Computed values

derived from HSE06, and from the study of doping limits (r2SCAN, against HSE06's band edges) predicts that h-yttrium indium oxide has a width of the Fermi-level window between the doping limits of 3.50 eV. r2SCAN+rVV10 gives a neutral Sb monovacancy ($\mathrm{V_{Sb}}$) in monoclinic MgSb$_{2}$Se$_{4}$ [C2/m, no. 12] (antimony chemical potential at its upper limit) an energy of formation of 2.2 eV. r2SCAN+rVV10 gives cubic MgPm$_{2}$Se$_{4}$ [Fd$\bar{3}$m, no. 227] (remark: 4f levels left out) a theoretical energy band gap of 1.5 eV. DFT (r2SCAN) gives rhombohedral carbon dioxide (CO$_{2}$) [R$\bar{3}$c, no. 167] a volume per atom of 15 Å³/atom. In the lab, CO2 (Pa-3) shows a volume of 14.82 Å³/atom (150 K, diffraction). DFT (r2SCAN) predicts that orthorhombic nickel monosilicide (NiSi) [Pmmn, no. 59] has a B$_{0}$ of 186 GPa. When NiSi (Pmmn) is measured, the bulk modulus is 162 GPa (powder, 300 K, diamond anvil cell XRD to 44 GPa). DFT (r2SCAN) gives rhombohedral Hf$_{3}$N$_{4}$Y [R$\bar{3}$m, no. 166] (rich: N) a surface energy γ of the lowest-energy face in its most stable termination at the nitrogen-rich limit of 1.55 J/m^2 and a Φ (lowest-energy face, lowest-energy termination, N-rich limit) of 1.86 eV. hybrid DFT (HSE06) predicts that monoclinic Ga$_{2}$P$_{4}$Sr$_{3}$ [C2/c, no. 15] has a theoretical energy band gap of 1.8 eV. HSEsol predicts that triclinic Cs$_{8}$Ge$_{8}$LaSe$_{32}$Sm$_{7}$ [P1, no. 1] has a volume per atom of 31 Å³/atom. hybrid DFT (HSE06) predicts that monoclinic yttrium disulfide (YS$_{2}$) [P2$_{1}$/c, no. 14] has a theoretical energy band gap of 1.1 eV. derived from HSE06, and from the study of doping limits (r2SCAN+rVV10, against HSE06's band edges) predicts that tetragonal KLaS$_{4}$ [P4/nbm, no. 125] has a width of the Fermi-level window between the doping limits of 1.56 eV. DFT (r2SCAN) gives Pb2TeO5 [C2/c] a volume per atom of 15 Å³/atom. In the lab, it shows a volume of 14.66 Å³/atom (diffraction). the study of a defect (r2SCAN+rVV10, along one configuration coordinate) predicts that a N-for-Te substitution ($\mathrm{N_{Te}}$) in NiAs-type magnesium telluride has a full width at half height of the defect luminescence band at room temperature of 0.30 eV and a Huang-Rhys factor of the defect of 12.0. r2SCAN+U predicts that monoclinic Ni$_{5}$O$_{18}$Te$_{3}$Zn$_{4}$ [C2/c, no. 15] has a formation energy per atom of -1.4 eV per atom. hybrid DFT (HSE06) gives barium hexafluorostannate [R-3, no. 148] a theoretical smallest direct gap of 7.83 eV and a bandgap calculated with spin–orbit coupling (SOC) of 7.83 eV. DFT (r2SCAN) predicts that tetragonal Si$_{2}$TaZr$_{2}$ [P4/mbm, no. 127] has a volume per atom of 18 Å³/atom. DFT (r2SCAN) predicts that Y2PdGe [P21/m] has a net magnetization of 0.0 μB/atom.